Computed values

Crystal & Space group & Case & experiment & Method & Theoretical direct gap E$_g$,dir [eV] \\
\hline
YAuO$_2$ & P6$_3$/mmc, no. 194 & - & - & GW (G0W0 from PBE) & 3.830 \\
Sr2TiSnO6 & I4/m & +3% uniaxial strain along [110] & - & HSE03 & 4.022 \\
NaCl-type lithium bromide & - & at 1.5 GPa & LiBr (Fm-3m) at ambient pressure: band gap = 7.6 eV & GW (G0W0 from PBE) & 7.371 \\
alpha-aluminium fluoride & - & - & band gap = 11.0 eV (approximate value) & DFT-HSE06 & 9.940 \\